formula, symmetry, case, experimental value, method, remark, result
Al1 Ga1 Lu2 O6, "R3, #146", -, -, DFT-PBEsol, -, bulk modulus 162 GPa
Co3 Ni2 Si10, "C2/m, #12", "+2.25% shear, axes [100] and [010]", -, DFT-PBE, -, density of states within about 0.4 eV of the Fermi level 0.205 states/eV per atom
gallium(II) sulfide, -, "nanosheet, in-plane uniaxial ε = +0.75%, ⊥ shortest lattice translation", -, HSE06@PBE, -, electron affinity 3.48 eV
wurtzite CdS, P63mc, -, "CdS (F-43m): highest zone-centre phonon 246 cm⁻¹ (film, 4.1 nm, 100 K, in situ resonant Raman)", MACE-MPA-0+D3(BJ) (machine-learned potential), without LO-TO splitting, highest zone-center phonon frequency 289 cm-1
RbBe2BO3F2, R32, "-3.6% biaxial strain in the (0001) plane, other dimensions held", unstrained RbBe2BO3F2 (R32): optical gap 7.75 eV (UV absorption edge), DFT-r2SCAN, -, theoretical smallest direct gap 6.777 eV
Ag1 Al6 Cu1, "P-6m2, #187", pressurized to 2.5 GPa, -, DFT-r2SCAN, -, density of states within about 0.2 eV of the Fermi level 0.399 states/eV per atom
Ba2 Nb1 O6 Ti1, "P4/mmm, #123", -, -, DFT-PBE, -, density of states within about 0.2 eV of the Fermi level 0.214 states/eV per atom; shear modulus (Hill average) 100.1 GPa; Young's modulus (Hill average) 249.6 GPa; Poisson's ratio (Hill average) 0.246; longitudinal speed of sound in a polycrystal 6.881 km/s; transverse speed of sound in a polycrystal 3.993 km/s
B2 ruthenium monosilicide, -, "+3.6% shear, axes [001] and [110]", -, PET-OMat-S (machine-learned potential), -, energy relative to the unstrained cell 4.492 meV/atom; shear stress 3.186 GPa
rock salt gallium nitride, -, -, GaN (P63mc): volume 11.52 Å³/atom (diffraction), DFT-PBE, -, volume 9.7 Å³/atom
H2 Se1 Si1, "P4/mmm, #123", -, -, SCAN, -, density of states within about 0.2 eV of the Fermi level 0.289 states/eV per atom; mean Fermi velocity 6.740 10⁵ m/s
La2PbSnO6, R-3, +1% biaxial strain in the (0001) plane, -, MACE-MPA-0+D3(BJ) (machine-learned potential), -, volume 16.4 Å³/atom
Mo1 S1 Te3 W1, "P3m1, #156", under biaxial strain of +1% in the (0001) plane, -, rev-vdW-DF2, -, volume 23.6 Å³/atom
Ga1 In3 Se4, "P3m1, #156", -, -, PBE+D3(BJ), -, lattice constant a 3.962 Å; lattice constant c 16.60 Å; density 5.372 g/cm³; mean distance to the nearest neighbour 2.616 Å; shortest distance from Se to its first shell of neighbours 2.539 Å; longest distance from Se to its first shell of neighbours 2.646 Å
Co2 Ni1 Ru1 Si8, "R3m, #160", -, -, GFN1-xTB (tight binding), -, volume 14.7 Å³/atom
SnGe, R3m, -, -, DFT-PBE, -, density of states within about 0.2 eV of the Fermi level 0.115 states/eV per atom
Ag1 Ta1 W3, "Cm, #8", pressurized to 5 GPa, -, SCAN, -, theoretical band gap 0.00 eV
Si6 Ta2 Ti1, "C222, #21", -, -, MACE-MPA-0 (machine-learned potential), -, lowest optical phonon at the zone centre (negative if imaginary) 123.1 cm⁻¹
Ge1 O8 Si1 Sn2, "P2/m, #10", -, -, HSE06@PBE, -, theoretical band gap 2.94 eV
S1 Sb1 Sc1 Te2, "R3m, #160", -, -, PBE+D3(BJ), -, formation energy -0.83 eV/atom
Ta3VB4, Pm, -, -, PET-OMat-S (machine-learned potential), -, bulk modulus 277 GPa
As2 In4 N1 P1, "I-4, #82", -, -, MACE-MPA-0+D3(BJ) (machine-learned potential), -, lowest optical phonon at the zone centre (negative if imaginary) 57.78 cm⁻¹
Zn3Sb2, Pn-3m, at 4.5 GPa, -, AM05, doubtful, density of states within about 0.2 eV of the Fermi level 0.256 states/eV per atom
layered Li2MnO3, -, uniaxially strained by -1.5% along [100], "unstrained Li2MnO3 (monoclinic layered honeycomb, C2/m): ordered moment 2.29 μB (single crystal, for Mn, 10 K, single-crystal neutron diffraction)", DFT-PBEsol, not the ground state, "largest spin moment on one atom 2.403 μB; energy relative to the unstrained cell 1.585 meV/atom; uniaxial stress, positive in tension -4.196 GPa"
LuCeSn6, P4/mmm, -, -, DFT-PBE, -, lattice constant a 4.717 Å; lattice constant c 9.390 Å; density 8.165 g/cm³; mean distance to the nearest neighbour 3.304 Å